HfZr2TiN4 (P2/m), S substituting for N (next to 2 Hf, 1 Ti and 3 Zr), 1 in 16 | PBEsol | cell length a: 5.498 Å | unit cell dimension b: 3.192 Å | c-axis lattice parameter: 5.524 Å | mean dopant-site bond length (CN = 6): 2.423 Å | change in cell volume per atom: 3.085 %
Si4CGe3 (Pm), B substituting for C (site 2 of 2), 1 in 4 | PBE | cell length a: 6.545 Å | unit cell dimension b: 3.740 Å | c-axis lattice parameter: 12.44 Å | mean dopant-site bond length (CN = 4): 2.126 Å | change in cell volume per atom: 0.481 %
β-Si3N4 (P63/m), Ga substituting for Si, 1 in 12 | PBEsol | cell length a: 7.681 Å | c-axis lattice parameter: 2.930 Å | mean dopant-site bond length (CN = 4): 1.871 Å | change in cell volume per atom: 2.192 %
Sc8P3I3 (P-1), Te atom occupying an I lattice site (site 1 of 2), 1 in 6 | PBE | cell length a: 3.780 Å | unit cell dimension b: 7.027 Å | c-axis lattice parameter: 12.88 Å | mean dopant-site bond length (CN = 6): 2.825 Å | change in cell volume per atom: -0.094 %
Ga2S2Te (I41md), As atom occupying a Te lattice site, 12.5% As | r²SCAN | cell length a: 7.110 Å | c-axis lattice parameter: 10.26 Å | mean dopant-site bond length (CN = 2): 2.434 Å | change in cell volume per atom: -0.546 %
ordered Hf0.25Zr0.5Ti0.25Si (Pm), Sc atom occupying a Zr lattice site (site 1 of 2), 1 in 8 | r²SCAN | cell length a: 5.227 Å | unit cell dimension b: 3.742 Å | c-axis lattice parameter: 6.870 Å | mean dopant-site bond length (CN = 7): 2.723 Å | change in cell volume per atom: -0.010 %
GaAl6N7 (R3m), Si substituting for Al (site 4 of 6), 16.7% Si | r²SCAN | cell length a: 3.101 Å | c-axis lattice parameter: 52.59 Å | mean dopant-site bond length (CN = 4): 1.835 Å | change in cell volume per atom: -1.205 %
HfTiN2 (C2/m) | LDA | cell length a: 10.15 Å | unit cell dimension b: 3.069 Å | c-axis lattice parameter: 5.327 Å | mass density: 10.33 g cm⁻³ | mean nearest-neighbour distance: 2.126 Å | β (conventional cell): 99.91 degrees
IrPt2Cu3 (P3m1), Ga substituting for Pt (next to 6 Cu and 6 Pt), 12.5% Ga | PBE | cell length a: 2.706 Å | c-axis lattice parameter: 13.12 Å | mean dopant-site bond length (CN = 12): 2.698 Å | change in cell volume per atom: -0.466 %
γ-In2Se3 (P61) | PBEsol | cell length a: 7.149 Å | c-axis lattice parameter: 19.43 Å; vs expt.: a = 7.11, c = 19.3 Å (hexagonal)
Ga3As2P (I-4m2), C atom occupying an As lattice site, 1 in 10 | r²SCAN | cell length a: 3.910 Å | c-axis lattice parameter: 16.48 Å | mean dopant-site bond length (CN = 4): 2.022 Å | change in cell volume per atom: -4.032 %
ordered Mg0.75Hg0.25S0.5Se0.5 (Pmm2) | PBE | cell length a: 4.190 Å | unit cell dimension b: 8.367 Å | c-axis lattice parameter: 5.889 Å
PtSTe (Cm), P atom occupying a Te lattice site (site 2 of 3), 1 in 12 | PBEsol | cell length a: 10.32 Å | unit cell dimension b: 7.561 Å | c-axis lattice parameter: 8.255 Å | mean dopant-site bond length (CN = 3): 2.388 Å | change in cell volume per atom: -1.545 %
HfZr2S2Se2Te2 (C2) | r²SCAN+D3(BJ) | cell length a: 6.588 Å | unit cell dimension b: 11.41 Å | c-axis lattice parameter: 6.510 Å
MoWN2 (P3m1), O substituting for N (site 2 of 4), 1 in 16 | PBE | cell length a: 2.859 Å | c-axis lattice parameter: 11.56 Å | mean dopant-site bond length (CN = 6): 2.248 Å | change in cell volume per atom: 0.430 %
calcium lead germanide CaPbGe (F-43m) | PBE | cell length a: 7.194 Å | mass density: 5.708 g cm⁻³ | mean nearest-neighbour distance: 3.115 Å | average nearest-neighbor distance around Pb (CN = 4): 3.115 Å
Si4Ge3Sn (Pm) | PBEsol | cell length a: 6.583 Å | unit cell dimension b: 3.984 Å | c-axis lattice parameter: 6.908 Å | mass density: 4.114 g cm⁻³ | mean nearest-neighbour distance: 2.403 Å | average nearest-neighbor distance around Sn (CN = 4): 2.570 Å
corundum-type indium(III) oxide, Ce atom occupying an In lattice site, 25% Ce | PBEsol | cell length a: 5.654 Å | c-axis lattice parameter: 14.78 Å | mean dopant-site bond length (CN = 6): 2.356 Å | change in cell volume per atom: 7.292 %
indium monosulfide (InS) (C2/m), under +1% of biaxial strain in the (001) plane | PBE+D3(BJ) | cell length a: 11.77 Å | unit cell dimension b: 4.013 Å | c-axis lattice parameter: 4.152 Å
intermetallic NbRu3Al2 (Cmmm) | PBEsol | cell length a: 4.286 Å | unit cell dimension b: 12.73 Å | c-axis lattice parameter: 3.072 Å | mass density: 8.916 g cm⁻³ | mean nearest-neighbour distance: 2.609 Å | minimum distance between any two atoms: 2.600 Å
cobalt molybdenum silicide CoMoSi4 (Cmmm) | PBEsol | cell length a: 4.441 Å | unit cell dimension b: 7.621 Å | c-axis lattice parameter: 4.498 Å | mass density: 5.829 g cm⁻³ | mean nearest-neighbour distance: 2.517 Å | average nearest-neighbor distance around Co (CN = 10): 2.563 Å
Ge2SiN4 (I-42d), Al substituting for Ge, 1 in 8 | PBEsol | cell length a: 6.740 Å | c-axis lattice parameter: 6.610 Å | mean dopant-site bond length (CN = 4): 1.866 Å | change in cell volume per atom: 0.227 %
BPS4 (I222), under +2.4% of biaxial strain in the (001) plane | rev-vdW-DF2 | cell length a: 5.394 Å | unit cell dimension b: 5.733 Å | c-axis lattice parameter: 8.466 Å; vs expt.: BPS4 (I222): a = 5.25, b = 5.6, c = 9.04 Å (diffraction, on the paper's own axes)
TiTaGeSi3 (C2) | PBEsol | cell length a: 4.818 Å | unit cell dimension b: 8.323 Å | c-axis lattice parameter: 4.947 Å | mass density: 7.389 g cm⁻³ | mean nearest-neighbour distance: 2.555 Å | β (conventional cell): 119.1 degrees